First-principles data

crystal; space group; method; cell volume per atom [Å3/atom]; experiment
BaPtO2; #63; HSE06; 19; -
C14 ZrCr2; P63/mmc; PBE; 15; volume 15.54 Å³/atom (diffraction)
Ba3SnTeS7; #173; r²SCANh; 31; -
La2HfN2Te2; #139; r²SCAN+rVV10; 22; -
RbLi6Se3; #166; r2SCAN; 24; -
spinel magnesium orthogermanate; -; PBE; 10; volume 10.01 Å³/atom (diffraction)
LiCo3Rh4; #123; r2SCAN; 13; -
full-Heusler Fe2CoGa; #225; PBE; 12; volume 11.99 Å³/atom (diffraction)